DFT results

At the SevenNet-l3i5 (machine-learned potential) level, SrAgO2 in P4/mmm (uniaxially strained by +1.6% along [001], zero transverse strain) shows an energy relative to the unstrained cell of 1.478 meV/atom and a uniaxial stress, positive in tension of 1.883 GPa.
According to r²SCAN, CaZn4 in I4/mmm (at the lattice parameters of CaAl4) has a resistivity times mean free path, ρλ (along c) of 12.02 10⁻¹⁶ Ω m².
According to HSE, KNa2TlBrCl3 in Pm has a lowest optical phonon at the zone centre (negative if imaginary) of 45.88 cm⁻¹.
In the lab, Ba2BiTaO6 (R-3) shows a band gap of 3.2 eV (film, 40 nm, optical absorption). At the HSE level, Ba2BiTaO6 in R-3 (-1% isotropic strain within the (10-10) plane) (remark: doubtful: the cells may differ in a second way, such as a distortion that only some of them made, so their differences needn't come from the stated change) shows a computed band gap of 3.44 eV.
At the DFT-LDA level, CuPdNi2 in P2/m (remark: doubtful: it includes the strain energy of another functional's geometry) shows an energy of mixing from PdNi and CuNi in the R-3m structure of -0.295 meV/atom.
At the r²SCAN level, Mg2GaSbN4 in Pmn21 shows an electron effective mass of 0.19 electron masses.
At the GGA-PBEsol level, Cd3ZnS2Te2 in Pmm2 shows a lowest optical phonon at the zone centre (negative if imaginary) of 29.81 cm⁻¹.
At the r2SCAN+SOC level, Sn4S2SeTe in C2/m (remark: doubtful: it includes the strain energy of another functional's geometry) shows a formation energy of -0.34 eV per atom.
According to r²SCAN, CoNiTe2O2 in P4mm (+2.4% isotropic strain within the (001) plane) (remark: doubtful: the cells may be in different spin or electronic states, so their differences needn't come from the stated change) has a density of states within about 0.2 eV of the Fermi level of 0.394 states/eV per atom, a spin polarisation near the Fermi level of -26.44 %, a largest spin moment on one atom of 2.371 μB and a mean in-plane stress, positive in tension of -11.60 GPa.
At the GGA-PBEsol level, CsRbP2F8 in C2 shows an electron effective mass of 1.48 electron masses.
At the DFT-LDA level, La4O4TeS in Cmmm shows a volume of 19.9 Å³ per atom.
According to HSE, KAs3 in I4/mcm has a computed band gap of 0.00 eV.
According to HSE, HfNb2C3 in P-3m1 has a formation energy of -0.61 eV per atom.
Experimentally, unstrained ZnP2 (P41212) has a refractive index of 3.115 (single crystal, at 632.8 nm, along c, 293 K). According to GGA-PBEsol, tetragonal ZnP2 (+2% isotropic strain within the (001) plane) (remark: doubtful) has a mean electronic relative permittivity of 10.33 and a long-wavelength refractive index (mean over directions) of 3.214.
According to GGA-PBEsol, MoRh2Al in P4/mmm has a volume of 13.7 Å³ per atom.
At the optB88-vdW level, LaHBr2 in R3m shows a formation energy of -1.91 eV per atom.
According to GGA-PBEsol, Pb2MgSn2S5 in R-3m (on the lattice of Pb2CdSn2S5) has a density of states within about 0.2 eV of the Fermi level of 0.018 states/eV per atom.
According to DFT-LDA, Ta2NbRu in P4/mmm has a density of states within about 0.4 eV of the Fermi level of 0.577 states/eV per atom.
According to r²SCAN, La3InS in Pm-3m has a formation energy of -1.12 eV per atom.
According to evGW0@r2SCAN, Cd2ZnSTe2 in Imm2 has a computed smallest direct gap of 1.548 eV.
According to M11-L, Mg2AlBiO6 in R3 has an electron effective mass of 0.35 electron masses.
At the PET-OMat-S (machine-learned potential) level, CsAlC2O6 in R-3 shows a shear modulus (Hill average) of 29.91 GPa, a Young's modulus (Hill average) of 76.68 GPa, an elastic constant C11 of 154.2 GPa, an elastic constant C12 of 26.57 GPa, an elastic constant C13 of 34.05 GPa and an elastic constant C33 of 66.25 GPa.
According to vdW-DF2, HfZrSn2Se8 in P-1 has a density of states within about 0.4 eV of the Fermi level of 0.481 states/eV per atom and an energy of mixing from ZrSnSe4 and HfSnSe4 in the C2/m structure of 0.117 meV/atom.
At the GGA-PBEsol level, VP2 in C2/m shows a volume of 13.2 Å³ per atom.